Simulation summary

formula; symmetry; case; method; remark; result; observed
TiW2NbC4 (titanium tungsten niobium carbide); Pmm2; at 5 GPa; r2SCAN meta-GGA; -; "longest distance from Nb to its first shell of neighbours 2.259 Å; change in volume -1.592 %"; -
CdSnO3; Cm; +1% biaxial strain in the (100) plane; DFT (PBE); -; "lattice constant a 13.50 Å; lattice constant b 3.304 Å; lattice constant c 6.844 Å; density 6.892 g/cm³; mean distance to the nearest neighbour 2.125 Å; shortest distance from Cd to its first shell of neighbours 2.241 Å"; unstrained CdSnO3 (perovskite type, Pnma): density = 7.615 g/cm³ (X-ray cell volume)
BaTi2SnS6 (barium titanium tin sulfide); P4/mmm; at 2 GPa; DFT (PBE); -; volume 21.4 Å³/atom; -
molybdenum mononitride; P63mc; -; DFT (PBEsol); -; "density of states within about 0.2 eV of the Fermi level 0.716 states/eV per atom; mean Fermi velocity 3.709 10⁵ m/s"; -
InBr; Pm-3m; -; rev-vdW-DF2; -; volume 30.7 Å³/atom; InBr (Cmcm): volume = 32.67 Å³/atom (diffraction)
Mg4HfN4 (magnesium hafnium nitride); P-43m; -; DFT (PBEsol); -; calculated band gap 2.35 eV; -
Mn4AuNi3O12 (manganese gold nickel oxide); Im-3; -; PBE+U; -; formation energy -1.31 eV/atom; -
Fe3Pt2Ni3; Pmmm; +1% biaxial strain in the (010) plane, other dimensions held; DFT (PBEsol); -; "density of states within about 0.2 eV of the Fermi level 0.711 states/eV per atom; spin polarisation near the Fermi level -45.44 %; largest spin moment on one atom 2.881 μB; energy relative to the unstrained cell 3.437 meV/atom; mean in-plane stress, positive in tension 4.608 GPa"; -
V2RuNiSi2 (vanadium ruthenium nickel silicide); R3m; -; DFT (PBE); doubtful: it includes the strain energy of another functional's geometry; formation energy -0.07 eV/atom; -
K4HfCO6; Imm2; -; r2SCAN meta-GGA; -; calculated smallest direct gap 3.965 eV; -
ordered Ge0.5Si2.5N4; Pm; -; GFN1-xTB (tight binding); -; electron effective mass 0.88 m_e; -
O3-type sodium thiochromite; -; -; r2SCAN+rVV10; -; magnetic moment 0.75 μB/atom; -
Sc2GaN3 (scandium gallium nitride); I4/mmm; -; DFT (PBE); -; calculated band gap 0.48 eV; -
PbSiSb2; R3m; at 2 GPa; SCAN; -; calculated band gap 0.00 eV; -
ordered K0.5Rb1.5NiO2; Amm2; -1.2% biaxial strain in the (001) plane; r2SCAN meta-GGA; -; largest spin moment on one atom 1.280 μB; -
rock-salt ZrN; Fm-3m; -; PW91; -; volume 12.2 Å³/atom; volume = 11.99 Å³/atom (diffraction)
PbZnSiSe4; I-4; -; rev-vdW-DF2; -; electron effective mass 0.65 m_e; -
BiVTe4 (bismuth vanadium telluride); Cmmm; at 0.5 GPa; DFT (PBE); -; "lattice constant a 9.605 Å; lattice constant b 9.784 Å; lattice constant c 4.304 Å; density 6.325 g/cm³; mean distance to the nearest neighbour 2.757 Å; mean distance from the Bi site to its 6 nearest neighbours 3.109 Å"; -
ordered In0.5Ga0.5AlO3; R3; +1% biaxial strain in the (0001) plane; DFT (PBE); doubtful; hole mass (harmonic mean over directions) 3.594 m_e; -
Tl8WSSe6; P3m1; -; PET-OMAD-S (machine-learned potential); doubtful: it includes the strain energy of another functional's geometry; formation energy 0.11 eV/atom; -
Li2V6O13; C2/m; -; PBE+U; -; "lattice constant a 12.12 Å; lattice constant b 3.706 Å; lattice constant c 11.15 Å; β of the conventional cell 101.1 °"; a = 11.857, b = 3.66, c = 10.909 Å (single crystal, 293 K, single-crystal X-ray diffraction, on the paper's own axes)
LiCuBr2 (lithium copper bromide); -; free-standing 2D crystal, +0.5% uniaxial strain in its plane, at right angles to a shortest lattice vector; PW91; -; calculated smallest direct gap 2.300 eV; -
zinc tin nitride; P-6m2; -; rVV10; -; formation energy 0.70 eV/atom; -
In2Ga3AlSb6; P3m1; +1.5% shear strain between [1-100] and [11-20]; HSE06 hybrid DFT; doubtful: the step to a band edge, which was taken from another method's bands, may not hold here; calculated band gap 0.00 eV; -